beta-InSe (P63/mmc), started as P63/mmc | vdW-DF3-opt2 | bulk elastic modulus 26 GPa; vs experimental value: InSe (R3m): bulk modulus 34.6 GPa (the Reuss average, a lower bound, from the elastic constants)